Computed values

La2ScAlO6 [I4/m, tetragonal] (-0.8% biaxial strain parallel to (001)) was studied in revPBE, where its calculated energy gap equals 3.55 eV.

Within PBE0@PBE, lithium hydroxide [P21/m, monoclinic] is found to have a calculated energy gap of 7.16 eV.

Within HSE06@PBE, ordered Hf0.5Zr0.5O2 [Pc, monoclinic] (-4.5% biaxial strain parallel to (001)) is found to have a calculated energy gap of 5.84 eV.

Within GGA-PBE, MgZnHf2O6 [R3, rhombohedral] (+1% biaxial strain parallel to (11-20)) is found to have a calculated energy gap of 4.23 eV.

layered hexagonal scandium mononitride was studied in GW (G₀W₀@PBE), where its calculated energy gap equals 1.55 eV. In experiments on ScN (Fm-3m), the band gap is 0.9 eV.

Within DFT-LDA, RbInSiO4 [P63, hexagonal] is found to have a calculated energy gap of 2.63 eV.

LaY4N5 [R-3m, rhombohedral] was studied in HSE06 hybrid DFT, where its calculated energy gap equals 0.97 eV.

Within HSE06@PBE, ordered Sn0.5Si0.5O2 [P21, monoclinic] (+0.5% biaxial strain parallel to (010)) is found to have a calculated energy gap of 4.21 eV.

Within HSE06 hybrid DFT, a 2D slab of TiSn2Se6 (remark: doubtful: the result may owe much to the strain of another method's geometry) is found to have a calculated energy gap of 0.36 eV.

Ba3ZrOsO7 [I4mm] (on the lattice of Sr3ZrOsO7) was studied in r²SCAN+rVV10, where its calculated energy gap equals 0.00 eV.

Within HSE06@PBE, half-Heusler lithium zinc phosphide (uniaxial strain ∥ [001]: +0.5%) is found to have a calculated energy gap of 1.91 eV. In experiments on unstrained LiZnP (F-43m), the band gap is 2.04 eV (direct).

Pb2PNbO6 [Pmm2, orthorhombic] (keeping the Pb2AsNbO6 lattice) was studied in B3LYP, where its calculated energy gap equals 1.32 eV.

Within GGA-PBEsol, hexagonal zinc telluride [P63mc, hexagonal] is found to have a calculated energy gap of 1.27 eV. When ZnTe (P63mc) is measured, the band gap is 2.3 eV (nanostructure, micro-photoluminescence of single nanowires at room temperature).

Within GGA-PBE, lanthanum tantalate [R-3m, rhombohedral] is found to have a calculated energy gap of 2.63 eV.

Within GW (G₀W₀@PBE), KNaGa2Te4 [I422, tetragonal] (uniaxial strain ∥ [110]: +2%) is found to have a calculated energy gap of 1.12 eV.

PbBi [C2/m, monoclinic] (-0.8% biaxial strain parallel to (001)) was studied in GGA-PBE, where its calculated energy gap equals 0.00 eV.

HfV2C2Si [P3m1, trigonal] was studied in LDA+SOC, where its calculated energy gap equals 0.00 eV.

calcium lanthanum sulfide [I-42d, tetragonal] (-2% biaxial strain parallel to (001)) was studied in HSE06@PBE, where its calculated energy gap equals 2.96 eV. As measured, unstrained CaLa2S4 (Th3P4 type, I-43d) has a band gap of 2.7 eV (powder).

ordered MgSe0.5Te0.5 [R3m, rhombohedral] was studied in PBEsol+D3(BJ), where its calculated energy gap equals 1.65 eV.

B1 strontium selenide (+2.4% uniaxial deformation along [001], cell otherwise fixed) was studied in GW (G₀W₀@PBE), where its calculated energy gap equals 3.52 eV. In the lab, unstrained SrSe (NaCl structure, Fm-3m) shows a band gap of 3.81 eV (2 K, indirect, X-Gamma).

WSTe [R3m, rhombohedral] was studied in DFT-LDA, where its calculated energy gap equals 0.48 eV.

Within r2SCAN meta-GGA, Ga2AlInSe6 [Cm, monoclinic] is found to have a calculated energy gap of 0.82 eV.

Within SCAN, tetragonal BaTiO3 [P4mm] is found to have a calculated energy gap of 2.25 eV. In the lab, it shows a band gap of 3.2 eV.

Within DFT-LDA, B2 AgGd [Pm-3m] is found to have a calculated energy gap of 0.00 eV.